[rVV10] Pt3SSe5 in P3m1, #156, -1% biaxial strain parallel to (0001): density of states N(E) averaged over approximately E_F ± 0.2 eV = 0.213 states/eV per atom
[HSE] ordered Hf0.25Zr0.5Ti0.25O2 in C222, #21, under +4.5% shear between [010] and [100]: calculated minimum direct band gap = 4.633 eV
[SevenNet-l3i5 (machine-learned potential)] rhombohedral CsGeCl3 in R3m, -1.5% biaxial strain in the (0001) plane: strain energy = 0.820 meV atom⁻¹, mean in-plane stress σ_∥ (positive = tensile) = -0.257 GPa
[PET-OMat-S (machine-learned potential)] GaN in P63/mmc, #194: polycrystalline shear modulus in the Voigt-Reuss-Hill approximation = 77.98 GPa, VRH Young's modulus = 195.7 GPa, energy relative to wurtzite = 238.0 meV atom⁻¹, VRH Poisson's ratio = 0.255, speed of sound (longitudinal, polycrystalline) = 6.295 km/s, aggregate shear-wave velocity V_S = 3.610 km/s; vs measured: GaN (P63mc): shear modulus = 123 GPa (isotropic average of measured elastic constants), Young's modulus = 308 GPa (single crystal), Poisson's ratio = 0.18 (single crystal, 298 K), transverse speed of sound = 4.444 km/s (single crystal, average of measured single-crystal elastic constants); GaN (wurtzite, P63mc): longitudinal speed of sound = 8 km/s
[LDA] WNbO4 in Cmmm, #65: density of states N(E) averaged over approximately E_F ± 0.2 eV = 0.477 states/eV per atom
[LDA] ordered W0.5Mo0.5Te2 in P-6m2, #187: formation energy per atom = -0.20 eV per atom
[MACE-MPA-0 (machine-learned potential)] Ge5Si9 in R3m, -1.5% biaxial strain in the (10-10) plane: volume = 20.9 A^3/atom
[r²SCAN] Ti3P-type Ta3Si, -0.8% uniaxial strain parallel to [001]: avg. transverse strain ε_T = 0.230 %
[r²SCAN] EuSnNSb in P3m1, #156 (remark: doubtful: it includes the strain energy of another functional's geometry): formation energy per atom = -0.07 eV per atom
[GGA-PBEsol] fcc Ni: density of states N(E) averaged over approximately E_F ± 0.2 eV = 1.620 states/eV per atom, Fermi velocity averaged over the Fermi surface = 2.961 10⁵ m/s, spin polarization near the Fermi level = -79.58 %, maximum spin magnetic moment on a single atom = 0.708 μ_B; vs measured: ordered moment = 0.62 μB (for Ni, neutron scattering)
[HSE03] Na2LiSbO4 in P-6m2, +1% biaxial strain in the (0001) plane, other dimensions held: calculated band gap E_g = 0.00 eV
[GFN1-xTB (tight binding)] B2NP in Cm, #8: bulk elastic modulus = 190 GPa
[rev-vdW-DF2] W2MoGe2Si4 in Cm (remark: doubtful: it includes the strain energy of another functional's geometry): formation energy per atom = -0.15 eV per atom
[GGA-PBE] ordered Sn0.5Si0.125Ge0.375N in P1, #1: formation energy per atom = -0.02 eV per atom
[GGA-PBE] AgAu2Sn in Pmm2, #25: density of states N(E) averaged over approximately E_F ± 0.2 eV = 0.283 states/eV per atom
[GFN1-xTB (tight binding)] In5AlP4As2 in P3m1: bulk elastic modulus = 64 GPa
[SevenNet-l3i5 (machine-learned potential)] GdTaO4 in P2/c, #13, +3% biaxial strain parallel to (100): strain energy = 14.95 meV atom⁻¹, mean in-plane stress σ_∥ (positive = tensile) = 5.632 GPa
[GGA-PBE] ordered Ta0.5Nb0.5N in P-6, #174: lattice parameter along the a axis = 5.236 Å, unit-cell parameter c = 5.830 Å, mass density = 10.86 g/cm3, average nearest-neighbour interatomic distance = 2.096 Å
[PET-OMat-S (machine-learned potential)] B27 TiSi, +1% uniaxial strain parallel to [010]: strain energy = 0.865 meV atom⁻¹, σ (uniaxial, tension positive) = 1.933 GPa
[MACE-MPA-0 (machine-learned potential)] PtPdSi2 in Pmc21, +0.75% uniaxial strain along [010]: strain energy = 0.408 meV atom⁻¹, σ (uniaxial, tension positive) = 1.159 GPa
[r²SCAN] ordered Mg0.5Zn0.5O in Pmc21, #26, +3% strain along the [100] axis, no transverse cell relaxation: lowest zone-center optical phonon frequency (negative if imaginary) = 105.3 cm^-1, one-third of the trace of the high-frequency dielectric tensor = 3.424, long-wavelength index of refraction (isotropic average) = 1.850
[SevenNet-l3i5 (machine-learned potential)] MnPt2Pd9 in P-3m1, #164: volume = 15.3 A^3/atom
[MACE-MPA-0 (machine-learned potential)] ZnNiPCl in I-4m2: lowest zone-center optical phonon frequency (negative if imaginary) = 29.64 cm^-1
[Stillinger-Weber (force field)] ordered Cd0.5Zn0.5S0.5Se0.5 in P3m1, #156: lowest zone-center optical phonon frequency (negative if imaginary) = 57.85 cm^-1
[GGA-PBEsol] AgFeF4 in Cmmm, -1.5% uniaxial strain along [100], other dimensions held: net magnetization = 0.00 Bohr magnetons per atom
[GGA-PBE] Fe8Co7Ni in P4/mmm, #123, -1% biaxial strain parallel to (001): lattice parameter along the a axis = 2.819 Å, unit-cell parameter c = 23.03 Å, mass density = 8.328 g/cm3, average nearest-neighbour interatomic distance = 2.456 Å, shortest center-to-vertex distance in the Ni coordination polyhedron = 2.476 Å, longest Ni bond length in the first coordination shell = 2.476 Å
[GGA-PBE] Cd3STe2 in I-4m2: polycrystalline shear modulus in the Voigt-Reuss-Hill approximation = 14.04 GPa, VRH Young's modulus = 37.74 GPa, elastic tensor component C11 = 64.75 GPa, elastic tensor component C12 = 23.11 GPa, elastic tensor component C13 = 34.35 GPa
[LAK] t-ZrO2, +1% strain along the [001] axis, no transverse cell relaxation (remark: doubtful): directionally averaged hole effective mass (harmonic mean) = 1.367 m0
[MACE-MPA-0 (machine-learned potential)] TlGaTe2 in I4/mcm, -4.5% uniaxial strain along [001], other dimensions held (remark: without LO-TO splitting): highest Γ-point phonon frequency = 210 cm^-1
[GGA-PBEsol] As2Te3, free-standing 2D crystal, uniaxial strain of +1.5% parallel to the shortest primitive vector, no Poisson relaxation: ionisation energy = 4.85 eV
[optB88-vdW] ordered In1.5Al1.5NAs2 in P3m1, #156, at 0.5 GPa: density of states N(E) averaged over approximately E_F ± 0.4 eV = 0.110 states/eV per atom
[LDA] YN in P63/mmc, #194: calculated band gap E_g = 0.59 eV; vs measured: YN (Fm-3m): band gap = 1.5 eV